DFT results

| Formula | Space group | Case | Method | Remark | Result | experimental value |
|---|---|---|---|---|---|---|
| Ca₃SnSe₄ | P4/mmm | - | r2SCAN+rVV10 | - | formation energy -1.85 eV/atom | - |
| LiYS₂ | R3̄m | - | r²SCAN | - | density 3.25 g/cm³; energy above competing phases -46 meV/atom; cohesive energy 5.02 eV/atom | - |
| Na3AuO2 | P42/mnm | - | r²SCAN | - | density 4.65 g/cm³; energy above competing phases -42 meV/atom; cohesive energy 3.26 eV/atom | - |
| gamma-Fe₂WO₆ | - | - | r2SCAN+U | - | largest atomic moment 3.96 μB; magnetisation 0.00 T | - |
| ScHfSi2 | P21/m | (210) surface | r²SCAN | - | work function 4.16 eV | - |
| FeB-type MnB | Pnma | - | r2SCAN+rVV10 | - | largest atomic moment 2.14 μB; magnetisation 1.46 T; size of the spin polarisation at Fermi level 26 %; lead of parallel spins over the best other order 116 meV per magnetic atom | saturation moment per atom = 0.96 μB (0 K) |
| Mg₂Al₂Se₃S₂ | P3̄m1 | - | r²SCAN | - | volume 22.5 Å³/atom | - |
| Zr₅Te₄ | I4/m | - | r2SCAN+rVV10 | - | formation energy -0.98 eV/atom | - |
| LiCa₃OsO₆(112̄0) | R3̄c | - | r²SCAN | - | ionization energy 3.10 eV | - |
| MnCuAl₂(102) | P4/mmm | - | r²SCAN | - | surface energy 1.36 J/m2 | - |
| Ge₂Te₃ | P3̄1m | - | vdW-DF-cx | - | density 6.13 g/cm³; energy above competing phases 48 meV/atom; states at Fermi level 0.40 per eV per atom | - |
| MgV₅O₁₀ | P1 | - | r2SCAN+U | - | largest atomic moment 1.46 μB; magnetisation 0.47 T; lead of parallel spins over the best other order 3 meV per magnetic atom | - |
| Tb₄CdS₂ | Cmcm | - | r²SCAN | 4f moments left out; the magnetic order is undecided | largest atomic moment 0.06 μB; magnetisation 0.04 T; size of the spin polarisation at Fermi level 3 % | - |
| β-VTeO₄ | P2₁/c | - | r2SCAN+U | - | volume 13.6 Å³/atom | volume = 13.41 Å³/atom (diffraction) |
| Pr₂PbH₂ | I4/mmm | spin polarisation off | r²SCAN | - | volume 20.2 Å³/atom | - |
| CrSi2-type TaGe₂ | - | - | r²SCAN | - | formation energy -0.20 eV/atom | - |